First-principles data

Li8HfO6 [R-3] was studied in DFT-PBEsol, where its calculated lowest direct band-gap energy E_dir equals 5.431 eV. Ta2O5 (tantalum pentoxide) [C2/m] was studied in HSE06@PBE, where its calculated lowest direct band-gap energy E_dir equals 3.905 eV. In the lab, Ta2O5 (Amm2) shows a band gap of 4.0 eV (powder, diffuse reflectance). Within optB88-vdW, θ-alumina (at 7.5 GPa) is found to have a calculated lowest direct band-gap energy E_dir of 5.348 eV. In the lab, Al2O3 (α, R-3c) at ambient pressure shows a band gap of 8.8 eV (300 K). AgCoO2 (silver cobalt oxide) [R-3m] was studied in DFT-HSE06, where its calculated lowest direct band-gap energy E_dir equals 3.457 eV. SrPbF4 [R-3m] was studied in GW (G₀W₀@PBEsol), where its calculated lowest direct band-gap energy E_dir equals 7.371 eV. Ni2In-type calcium hydride was studied in HSE06@PBE, where its calculated lowest direct band-gap energy E_dir equals 3.629 eV. In2GaAlN4 [P21] (+1.5% shear strain between [100] and [010]) was studied in DFT-HSE06, where its calculated lowest direct band-gap energy E_dir equals 1.912 eV. Mg3Zn2CdS3Se3 [P31m] was studied in HSE06@PBE, where its calculated lowest direct band-gap energy E_dir equals 2.826 eV. SnGeSi2O8 [Pmmm] (+1.6% uniaxial strain along [010]) was studied in HSE06@PBE, where its calculated lowest direct band-gap energy E_dir equals 4.153 eV. Within DFT (LDA), hexagonal lanthanum oxide (+1.5% biaxial strain in the (0001) plane) is found to have a calculated lowest direct band-gap energy E_dir of 3.828 eV. As measured, La2O3 (C-form, Ia-3) has an optical gap of 5.6 eV (film, onset of strong absorption, UV absorption edge). A two-dimensional crystal of CuI (copper(I) iodide) (+3% uniaxial strain in its plane, at right angles to a shortest lattice vector, other dimensions held) was studied in DFT-PBE, where its calculated lowest direct band-gap energy E_dir equals 2.030 eV. Within DFT-PBEsol, alpha-cristobalite silica [P41212] is found to have a calculated lowest direct band-gap energy E_dir of 5.551 eV. In experiments on SiO2 (P42/mnm), the optical gap is 8.75 eV (single crystal, 290 K, optical absorption threshold). Within rev-vdW-DF2, W3MoS8 [P-6m2] is found to have a calculated lowest direct band-gap energy E_dir of 1.514 eV. In experiments on Mo0.25W0.75S2 (alloy, P63/mmc), the band gap is 2.27 eV (1 layer, 300 K, scanning tunnelling spectroscopy). Within BLYP, BaAl2SnO6 [R3] (on the lattice of PbAl2SnO6) is found to have a calculated lowest direct band-gap energy E_dir of 1.844 eV. Within HSE06@PBE, a two-dimensional crystal of GeSe (germanium selenide) (+1.5% biaxial strain in its plane) is found to have a calculated lowest direct band-gap energy E_dir of 1.377 eV. thortveitite-type magnesium pyrophosphate (+1.6% biaxial strain in the (001) plane) was studied in WC, where its calculated lowest direct band-gap energy E_dir equals 5.578 eV. MgZn3O4 [P3m1] (+0.5% biaxial strain in the (0001) plane) was studied in HSE06@PBE, where its calculated lowest direct band-gap energy E_dir equals 2.992 eV. Experiment gives Mg0.25Zn0.75O (alloy, wurtzite, P63mc) a band gap of 3.8 eV (film, 300 K, optical absorption). A two-dimensional crystal of H2ZnO2 (+0.5% biaxial strain in its plane) was studied in DFT-PBEsol, where its calculated lowest direct band-gap energy E_dir equals 2.272 eV. In2GaAl2Sb5 [Cm] (-4.5% biaxial strain in the (001) plane, other dimensions held) was studied in optB88-vdW, where its calculated lowest direct band-gap energy E_dir equals 0.647 eV. AgZn2InS4 [I-42m] was studied in HSE06@PBE, where its calculated lowest direct band-gap energy E_dir equals 2.157 eV. Within DFT-PBEsol, Pb2HfTiO6 [P4/mmm] (at 15 GPa) is found to have a calculated lowest direct band-gap energy E_dir of 1.575 eV. Within DFT-r2SCAN, HfZrSi2O8 [I-4m2] is found to have a calculated lowest direct band-gap energy E_dir of 5.658 eV. Na2TaNbO6 [Pmm2] was studied in DFT (LDA), where its calculated lowest direct band-gap energy E_dir equals 2.178 eV. Within PBEsol0, BAlSb2 [P-4m2] is found to have a calculated lowest direct band-gap energy E_dir of 1.203 eV. 4H-silicon carbide (at 12 GPa) was studied in WC, where its calculated lowest direct band-gap energy E_dir equals 3.300 eV. As measured, SiC (3C, F-43m) at ambient pressure has a smallest direct gap of 6.0 eV (298 K). MgCd2S2Se [P3m1] was studied in optB88-vdW, where its calculated lowest direct band-gap energy E_dir equals 1.250 eV. Within rev-vdW-DF2, BaPb2C2O6F2 [R-3m] (-2.25% biaxial strain in the (10-10) plane, other dimensions held) is found to have a calculated lowest direct band-gap energy E_dir of 4.093 eV. LaYGa2O6 [P4/mmm] (at 12 GPa) was studied in HSE06@PBE, where its calculated lowest direct band-gap energy E_dir equals 4.999 eV. Within HSE06@PBE, In2Ga6Se5S3 [P3m1] (+1.6% uniaxial strain along [11-20], other dimensions held) is found to have a calculated lowest direct band-gap energy E_dir of 1.321 eV. cubic barium titanate was studied in HSE03, where its calculated lowest direct band-gap energy E_dir equals 2.972 eV. When it is measured, the band gap is 3.41 eV (thermal gap from high-temperature equilibrium conductivity (above 600 C), conductivity minimum vs PO2). Within GW (G₀W₀@LDA), BaS (barium sulfide) [P63/mmc] (started as NiAs type) is found to have a calculated lowest direct band-gap energy E_dir of 3.832 eV. In the lab, BaS (NaCl type, Fm-3m) shows a smallest direct gap of 3.94 eV (single crystal, 2 K, direct gap at X point). Within DFT-r2SCAN, MgHgSeTe [R3m] (-4.5% uniaxial strain along [1-100], other dimensions held) is found to have a calculated lowest direct band-gap energy E_dir of 0.570 eV.